Simulation summary

According to r2SCAN meta-GGA, Ba2 Ge1 Mg4 Sn3 (P-4m2) has a unit cell dimension a of 4.850 Å and a unit cell dimension c of 12.04 Å.

At the r2SCAN meta-GGA level, Ge_Bi in Ba2 Bi1 Lu1 O6 (C2/m) (1 of 4 replaced) shows a unit cell dimension a of 10.35 Å, a lattice parameter b of 5.973 Å, a unit cell dimension c of 5.998 Å, a mean distance between the dopant and its 6 nearest neighbours of 1.945 Å and a relative variation of the volume per atom of -2.461 %.

When Al1 Mo4 S8 (F-43m) is measured, a = 9.729 Å (300 K, X-ray powder diffraction). According to GGA-PBEsol, Al1 Mo4 S8 (F-43m) has a unit cell dimension a of 9.662 Å.

At the r2SCAN meta-GGA level, Mo3 Ta5 (Pmm2) shows a unit cell dimension a of 3.216 Å, a lattice parameter b of 6.458 Å and a unit cell dimension c of 6.549 Å.

According to r2SCAN meta-GGA, Ag substituting for Cu (site 1 of 4) in Cu10Sn3 (P63/m) (1 in 20) has a unit cell dimension a of 7.333 Å, a unit cell dimension c of 7.877 Å, a mean distance between the dopant and its 6 nearest neighbours of 2.682 Å and a relative variation of the volume per atom of 1.824 %.

According to r2SCAN meta-GGA, Co substituting for Fe (next to 4 Fe and 8 Pt) in Fe3Pt5 (C2/c) (1 in 12) has a unit cell dimension a of 10.45 Å, a lattice parameter b of 9.493 Å, a unit cell dimension c of 5.198 Å, a mean distance between the dopant and its 12 nearest neighbours of 2.682 Å and a relative variation of the volume per atom of -0.257 %.

According to HSE06 hybrid DFT, Zn_Ga in langasite-type Ba3Ga3Si2TaO14 (1 of 6 replaced) has a unit cell dimension a of 8.576 Å, a unit cell dimension c of 5.208 Å, a mean distance between the dopant and its 4 nearest neighbours of 1.939 Å and a relative variation of the volume per atom of 0.911 %.

At the r2SCAN meta-GGA level, ordered Mg0.5Zn0.5Se (Cm) shows a unit cell dimension a of 27.79 Å, a lattice parameter b of 4.100 Å and a unit cell dimension c of 7.119 Å.